| compound | space group | functional | remark | formation enthalpy [eV atom⁻¹] | lab value |
|---|---|---|---|---|---|
| SrCa₃Sn₂O₈ | Amm2 | HSE06 | - | -2.4 | - |
| HfMoGe | Pnma | r2SCAN+SOC | doubtful: it includes the strain energy of another functional's geometry | -0.6 | - |
| rhombohedral perovskite KNbO₃ | - | r2SCAN | - | -2.8 | KNbO3 (orthorhombic perovskite, Amm2): formation enthalpy = -1336 kJ/mol (powder, 298 K, oxide melt solution calorimetry with thermochemical cycle) |
| Ga₈P₄AsNSb₂ | Cm | r2SCAN | - | -0.3 | - |
| In₆Ga₄As₅P₃Sb₂ | Cm | PBEsol | - | -0.2 | - |
| Cu2ZnGa2Se3S2 | Cm | r2SCAN | - | -0.7 | - |
| Ta5Rh | Cmmm | MS-PBEl | doubtful: it includes the strain energy of another functional's geometry | -0.2 | - |
| GaTeSiAs | P3m1 | GAM | doubtful: it includes the strain energy of another functional's geometry | -0.1 | - |
| MgCd2ZnTe3S | Cm | LDA | doubtful: it includes the strain energy of another functional's geometry | -0.5 | - |
| Hf₂Ta₂Se₂TeS₅ | Cm | r2SCAN | doubtful: it includes the strain energy of another functional's geometry | -1.3 | - |
| ordered Co₃Si₀.₅Ge₁.₅ | Cm | r2SCAN | - | 0.0 | - |
| LaZrNi₄Ga₂ | P6̄m2 | HSE06 | - | -0.5 | - |
| Mg2ZrTiNi4Bi4 | I-4 | r2SCAN | - | -0.4 | - |
| ZrOTe | P4/nmm | rVV10 | - | -2.2 | - |
| V₂FePt₆ | P6̄2m | SevenNet-0 (machine-learned potential) | not the ground state | -0.4 | - |
| YClBr2 | C2/m | r2SCAN+D3(BJ) | - | -2.5 | - |
| Tl₃Sb₂AsTe₆ | C2/m | SevenNet-l3i5 (machine-learned potential) | - | -0.2 | - |
| Sc7Co2Se2 | Imm2 | MACE-MPA-0 (machine-learned potential) | - | -0.8 | - |
| Ge8SSe7 | Pm | optB88-vdW | - | -0.3 | - |
| ZrTiFe₂H₂ | C2/m | r2SCAN+rVV10 | doubtful: a missing or small moment may come from starting with too little spin, or none | -0.1 | - |
| HfTa2TiSi2 | Pmc21 | r2SCAN+SOC | - | -0.7 | - |
| BaSi₄O₉ | P6̄c2 | vdW-DF-cx | - | -2.9 | - |
| VPt₈ | I4/mmm | vdW-DF2 | doubtful: it includes the strain energy of another functional's geometry | -0.1 | - |
| MgHg₂S₃ | Cmc2₁ | PET-MAD-S 1.6 (machine-learned potential) | - | -0.7 | - |
| LuPo | Fm-3m | r2SCAN | - | -0.8 | - |
| ordered Sn₀.₁₂₅Si₀.₈₇₅C | Pmm2 | PBEsol | - | -0.1 | - |
| Sc₃Sb₂S | P3̄m1 | r2SCAN+SOC | doubtful: it includes the strain energy of another functional's geometry | -1.4 | - |
| MgZnCd₂O₄ | Pmmm | AM05 | - | -1.4 | - |
| La₄PtCu₃ | Pmm2 | MACE-MPA-0 (machine-learned potential) | - | -0.4 | - |
| Ag₃GaAl₂ | Pmmn | HSE06 | doubtful: it includes the strain energy of another functional's geometry | 0.0 | - |
| Ti3Pt3Ge2Si | P-62m | MS2 | doubtful: it includes the strain energy of another functional's geometry | -0.9 | - |
| Ti3W3Al2C4 | P3m1 | PET-OMat-S (machine-learned potential) | - | -0.4 | - |